Computed values

PBEsol predicts that MgSiAs2 (Cm) has an atomic volume of 23 Å³/atom.
HSE12s gives MgCN2 (R-3m) ((11-20) biaxial strain, ε_∥ = +1%, ε_⊥ = 0) a calculated direct gap E_g,dir of 5.919 eV.
TASK predicts that ordered In0.75Ga0.25Se0.5S0.5 (R3m) (pressure: 1.5 GPa) has a calculated VBM–CBM gap of 1.8 eV.
HSE06 gives CuPt2Hf (P4/mmm) a DOS within ~0.2 eV of E_F of 0.460 states/eV per atom and a mean Fermi velocity ⟨v_F⟩ of 4.657 10⁵ m/s.
PET-MAD-S 1.6 (machine-learned potential) predicts that ordered Ba0.5Ca0.5AgAs0.25P0.75 (Cm) has a polycrystalline shear modulus in the Voigt-Reuss-Hill approximation of 33.85 GPa, an E_VRH of 84.85 GPa, a maximum zone-centre vibrational frequency of the computational cell of 268.8 cm⁻¹, an enthalpy of mixing ΔH_mix from the P-3m1 end members BaCaAg2As2 and BaCaAg2P2 of 2.037 meV per atom, a ν_VRH of 0.253 and a polycrystalline P-wave velocity of 4.292 km/s.
PBEsol predicts that ScAsO4 (Pbcn) (remark: doubtful: two programs disagree under PBEsol) has a m_e* of 0.77 m_0.
PBEsol gives ordered Sr0.5Ca0.5O (R-3m) a bulk modulus B_0 of 103 GPa.
BLYP gives Cu3Ag2Pt (P2/m) a DOS within ~0.2 eV of E_F of 0.318 states/eV per atom.
r2SCAN gives AlWNb (Fmm2) a DOS within ~0.2 eV of E_F of 0.413 states/eV per atom.
HSE06 gives SnZrO4 (I41/amd) a calculated VBM–CBM gap of 4.4 eV.
PBEsol gives SiC (I212121) an atomic volume of 11 Å³/atom. Experiment gives SiC (R3m) a volume of 10.36 Å³/atom (diffraction).
HSE06 gives InSbTe4 (C2/m) a DOS within ~0.2 eV of E_F of 0.478 states/eV per atom.
LDA predicts that Re3N (P-6m2) has a DOS within ~0.2 eV of E_F of 0.435 states/eV per atom and a mean Fermi velocity ⟨v_F⟩ of 6.176 10⁵ m/s.
HSE06 predicts that Zn2V3TaC2 (P3m1) has a DOS within ~0.2 eV of E_F of 0.196 states/eV per atom.
r2SCAN+D4 gives Rb2TeS2F4 (C2/m) a formation enthalpy of -1.8 eV/atom.
r2SCAN gives ordered Mg0.25Cd0.25Zn0.5S (P-42m) (+2% (001) biaxial strain) a calculated VBM–CBM gap of 2.5 eV.